DFT results

- trigonal BaCaBe4As4 (space group P-3m1), temperature: 300, grain: 50: Boltzmann equation in r2SCAN+rVV10 Tr(κL)/3 at room temperature from DFT (r2SCAN) and the Boltzmann transport equation 10.11 W/m-K, r2SCAN BTE phonon thermal conductivity κph in the direction of poorest heat conduction at room temperature 3.79 W/m-K, max/min LTC anisotropy at room temperature (DFT-r2SCAN + BTE) 3.50, mean relative phonon linewidth at room temperature (BTE, r2SCAN) 0.9 %, ratio of coherence conductivity κc to total lattice thermal conductivity κL at room temperature (BTE with the r2SCAN functional) 2 %, κph at room temperature including boundary scattering in 50 nm grains (r2SCAN with a dispersion correction) 5.9 W/m-K
- hexagonal YPdIn (space group P-62m): r2SCAN with the coupling to phonons γ (r2SCAN) 11.31 mJ/(mol K²)
- tetragonal Y2TcH5 (space group I4mm): DFT (r2SCAN) calculated band-gap energy 0.00 eV
- cubic RhIr (space group Fd-3m): DFT (r2SCAN) enthalpy of formation -0.02 eV per atom
- TeI (space group C2/m): r2SCAN+D4 volume 41.2 Å3/atom [observed: volume = 37.97 Å³/atom (diffraction)]
- Cu2AlRhO4 (space group C2/m): DFT (r2SCAN) volume 10.8 Å3/atom
- hexagonal Zr6OsPb2 (space group P-62m): DFT (r2SCAN) logarithmic moment ω_log of the Eliashberg spectral function at the r2SCAN level 8.8 meV, clean-limit London penetration depth (r2SCAN) 86 nm, intrinsic coherence length ξ0 from r²SCAN 21 nm, relative width of the superconducting gap distribution on the Fermi surface (r2SCAN functional) 44 %, electron–phonon coupling constant times mean square phonon energy in r2SCAN 166 meV²
- trigonal GaNH2 (space group P-3m1): r2SCAN+rVV10 enthalpy of formation -0.32 eV per atom
- trigonal LiAlSb (space group P-3m1): hybrid DFT (HSE06) calculated Eg (direct) 1.20 eV
- MgIn2SnP4 (space group I-4), start: HSE06: G₀W₀@HSE06 minimum direct G0W0 band gap (HSE06 starting point) 1.85 eV, difference between the lowest direct and fundamental band gaps (E_dir − Eg) from G₀W₀ on top of HSE06 0.00 eV
- rhombohedral Al3B4N (space group R3m): DFT (r2SCAN) calculated band-gap energy 0.00 eV
- rhombohedral BiInSe (space group R-3m): HSE06 with spin-orbit coupling bandgap calculated using HSE06 with SOC 0.00 eV